Simulation summary

When the Sr2PbO4 (001) surface (Pbam, No. 55) is calculated with r²SCAN+rVV10, the surface energy per unit area is 1.15 J m-2. When Mo4N3 (P6_3/mmc, No. 194) is calculated with DFT-r2SCAN, the atomic volume is 10.9 Å^3/atom. When the Zr2TiC2 (20-1) surface (C2/m, No. 12) is calculated with DFT-r2SCAN, the E_vac − EF is 3.37 eV. We ran DD-r²SCANH on TbRhO3 (Pnma, No. 62) (remark: 4f levels left out) and found that its Eg^dir − Eg (DD-r2SCANH) is 0.00 eV. We ran DFT-r2SCAN on Sr3CoNbO7 (Aea2, No. 41) and found that its G is 68 GPa and its Young modulus is 172 GPa. We ran DFT-r2SCAN on Ni6Si2B (P-62m) and found that its magnetic moment is 0.00 Bohr magnetons per atom. We ran DFT-r2SCAN on HoCu4Al8 (I4/mmm, No. 139) and found that its bulk modulus is 115 GPa. When the (01-15) surface of Fe2Co2Al (R-3m) is calculated with DFT-r2SCAN, the E_vac − EF is 4.75 eV. We ran DFT-r2SCAN on V12FeSi3 (Pmmm) (remark: the magnetic order is undecided) and found that its magnetic moment is 0.03 Bohr magnetons per atom. When Fe6CoGe (R-3m, No. 166) is calculated with DFT-r2SCAN, the weight gain in the first step of sulfur uptake is 11.8 %. We ran r²SCAN+rVV10 on the RhPS (100) surface (P2_13, No. 198) and found that its valence band maximum below the vacuum level is 5.29 eV. When RaHfO3 (Pm-3m) is calculated with DFT-r2SCAN, the G is 108 GPa and the Young modulus is 267 GPa. When LiHf2H6 (Immm) is calculated with DFT-r2SCAN, the bulk modulus is 99 GPa. When the Cs2TeSe4 (110) surface (C2/m, No. 12) is calculated with r²SCAN+rVV10, the valence band maximum below the vacuum level is 3.62 eV. When La2Ni3P4 (P-4m2, No. 115) is calculated with DFT-r2SCAN, the G is 77 GPa and the Young modulus is 192 GPa. As measured, HfMo2 (Fd-3m) has a formation enthalpy of -19.2 kJ/mol, or -0.06633 eV/atom (powder, high-temperature direct synthesis calorimetry). We ran DFT-r2SCAN on C15 HfMo2 and found that its formation enthalpy is -0.17 eV atom⁻¹. In the lab, Al2O3 (corundum, R-3c) shows a bulk modulus of 253 GPa (isothermal, ruby, powder XRD). We ran DFT-r2SCAN on Al2O3 (Cmc2_1, No. 36) and found that its bulk modulus is 93 GPa. When the ordered Zr0.25Ti0.75 (11-21) surface (P6_3/mmc, No. 194) is calculated with DFT-r2SCAN, the surface energy per unit area is 2.11 J m-2. We ran DFT-r2SCAN on SrMgF4 (Cmc2_1, No. 36) and found that its bulk modulus is 74 GPa. When Ru2O5 (C2/c, No. 15) is calculated with DFT-r2SCAN, the atomic volume is 10.6 Å^3/atom. When Ti3V2Mn3 (R3m) is calculated with DFT-r2SCAN (remark: the magnetic order is undecided), the maximum atomic magnetic moment μ_max is 2.67 Bohr magnetons, the saturation magnetization is 0.00 T and the abs(P(EF)) is 0.00 %. When the HoCd4 (001) surface (Imma, No. 74) is calculated with DFT-r2SCAN, the surface energy per unit area is 0.81 J m-2. When ZnGaPS (R3m, No. 160) is calculated with r²SCAN+rVV10, the formation enthalpy is -0.72 eV atom⁻¹. When Cr5Si (Cmmm, No. 65) is calculated with DFT-PBEsol, the magnetic moment is 0.00 Bohr magnetons per atom.